Computed values

| Formula | Symmetry | Case | Theory | Result | expt. |
|---|---|---|---|---|---|
| HfZr2Ti2N5 | R3m | - | r²SCAN | mean density of states in a window of roughly ±0.2 eV centred on EF 0.357 states/eV per atom | - |
| rock salt ZrN | - | - | GGA-PBEsol | mean density of states in a window of roughly ±0.2 eV centred on EF 0.326 states/eV per atom; average electron speed at the Fermi level 10.37 10⁵ m/s; arithmetic mean of the Voigt and Reuss shear moduli 162.9 GPa; E_Hill 407.0 GPa; elastic tensor component C11 591.4 GPa; elastic tensor component C12 109.8 GPa | shear modulus = 153 GPa (rock salt, average shear modulus), Young's modulus = 495 GPa (fcc), C11 = 471 GPa (295 K, neutron scattering), C12 = 88 GPa (rock salt) |
| face-centered cubic Ru | - | - | r²SCAN | mean density of states in a window of roughly ±0.2 eV centred on EF 1.045 states/eV per atom; average electron speed at the Fermi level 7.052 10⁵ m/s; arithmetic mean of the Voigt and Reuss shear moduli 192.6 GPa; E_Hill 484.2 GPa; elastic tensor component C11 500.8 GPa; elastic tensor component C12 248.3 GPa | Ru (hcp, P63/mmc): shear modulus = 173 GPa (298 K, annealed), Young's modulus = 432 GPa |
| LuNi2Si2 | I4/mmm | - | GGA-PBE | mean density of states in a window of roughly ±0.2 eV centred on EF 0.592 states/eV per atom | - |
| NbMoN2 | P6_3/mmc | +2.4% [0001] uniaxial strain | PW91 | mean density of states in a window of roughly ±0.2 eV centred on EF 0.345 states/eV per atom | - |
| SnSi2CGe2 | Imm2 | +1.6% [010] uniaxial strain | LDA | mean density of states in a window of roughly ±0.2 eV centred on EF 0.021 states/eV per atom; strain energy per atom 2.455 meV per atom; uniaxial stress (tension positive) 2.683 GPa | - |
| NbMo | R-3m | - | GGA-PBEsol | mean density of states in a window of roughly ±0.2 eV centred on EF 0.889 states/eV per atom | - |
| TiNb2CN2 | Imm2 | - | LAK | mean density of states in a window of roughly ±0.2 eV centred on EF 0.318 states/eV per atom | - |